Computed values

At the hybrid DFT (HSE06) level, Li₄RhNbO₆ in C2 shows a calculated band gap of 3.9 eV.
According to r²SCAN+U, Sr₅Mn₃O₁₂F in P6₃/m has a calculated band gap of 2.1 eV.
At the hybrid DFT (HSE06) level, LaBiScO2 in Cmcm shows a calculated band gap of 0.0 eV.
According to hybrid DFT (HSE06), C₁₆H₁₀O₄ in P2₁/c has a calculated band gap of 2.5 eV.
According to DFT (r2SCAN), PtInGa₃ in P2₁/m has a calculated band gap of 0.0 eV.
At the hybrid DFT (HSE06) level, RbKPb₂Cl₆ in Amm2 shows a calculated band gap of 3.3 eV.
At the hybrid DFT (HSE06) level, Cs₃Sr₂Br₂Cl₅ in I4/mmm shows a calculated band gap of 5.8 eV.
According to r²SCAN+U, K2AgNiCl6 in I4/m has a calculated band gap of 0.1 eV.
At the hybrid DFT (HSE06) level, HgNbI₆ in C2/m shows a calculated band gap of 1.4 eV.
According to hybrid DFT (HSE06), PbBiO2I in Cmcm has a calculated band gap of 2.8 eV. Experiment gives PbBiO2I (alloy, I4/mmm) a band gap of 2.34 eV (optical absorption).
According to hybrid DFT (HSE06), Ac2MgZrO6 in P21/c has a calculated band gap of 6.2 eV.
At the hybrid DFT (HSE06) level, Tl₂AgGaF₆ in Fm-3m shows a calculated band gap of 4.6 eV.
According to hybrid DFT (HSE06), Ca3VBr8 in R-3m has a calculated band gap of 4.2 eV.
At the hybrid DFT (HSE06) level, Mn₂UPuO₈ in Cmmm shows a calculated band gap of 0.0 eV.
According to hybrid DFT (HSE06), LaCrF6 in Fm-3m has a calculated band gap of 6.0 eV.
At the hybrid DFT (HSE06) level, AcTcO4Br in C2/m shows a calculated band gap of 1.9 eV.